First-principles data

In₂Ga₃Sb₂As₃ (space group Imm2, no. 44) by DFT (PBEsol) => volume per atom 27.2 Å^3/atom
KNaZn₂P₂ (space group P4mm, no. 99) by AM05 => volume per atom 20.9 Å^3/atom
KGeO6I (space group P312) by r²SCAN+D3(BJ) => volume per atom 14.5 Å^3/atom
CsRbHfCl₂I₄ (space group Cm, no. 8) by DFT (r2SCAN) => volume per atom 40.0 Å^3/atom
BaLaZn₄ (space group P6/mmm, no. 191) by r²SCAN+SOC => volume per atom 25.4 Å^3/atom
Ti₃InN (space group Pm3̄m, no. 221) by DFT (r2SCAN) => volume per atom 14.7 Å^3/atom
Mo2Al2C (space group P63/mmc) by r²SCAN+rVV10+SOC => volume per atom 14.4 Å^3/atom
Ca₂AlTaO₆ (space group R3̄, no. 148) by DFT (PBEsol) => volume per atom 11.1 Å^3/atom
VGe₂ (space group P6₂22, no. 180) by DFT (r2SCAN) => volume per atom 14.4 Å^3/atom
BaSi₆N₈O (space group Imm2, no. 44), -2.4% biaxial strain in the (001) plane by DFT (r2SCAN) => volume per atom 11.5 Å^3/atom
KNa₂BN₂ (space group I4/mmm, no. 139) by PET-MAD-S 1.6 (machine-learned potential) => volume per atom 15.1 Å^3/atom
GaAl4N5 (space group R3m) by DFT (r2SCAN) => volume per atom 10.6 Å^3/atom
TiIrRhCu (space group F4̄3m, no. 216) by rMS-RPBEl => volume per atom 13.7 Å^3/atom
InGaP₂ (space group Cm, no. 8) by DFT (PBEsol) => volume per atom 22.6 Å^3/atom
ZrSnPtTe₆ (space group Cm, no. 8) by r²SCAN+D3(BJ) => volume per atom 29.7 Å^3/atom
MoIr3 (space group P63/mmc) by rMS-RPBEl => volume per atom 14.2 Å^3/atom; vs measured: volume 14.29 Å³/atom (diffraction)